At the GFN1-xTB (tight binding) level, anatase TiO$_{2}$ (remark: without LO-TO splitting) shows a highest Γ-point phonon frequency of 536 cm⁻¹. Experiment gives TiO2 (I41/amd) a highest zone-centre phonon of 639 cm⁻¹ (anatase, powder, Raman).
At the PBE level, BaSrHf2O6 (Fm-3m) (+0.5% biaxial strain in the (111) plane) shows a volume of 14.8 Å³/atom.
At the LDA level, LiTi$_{3}$Se$_{6}$ (#164) shows an enthalpy of formation of -1.27 eV atom⁻¹.
At the r2SCAN level, LiIr$_{2}$Sn (#225) shows a mass density of 14.42 g/cc, a mean nearest-neighbor separation of 2.672 angstrom, a unit-cell edge length a of 6.171 angstrom and a mean distance between the iridium site and the 8 closest atoms of 2.672 angstrom.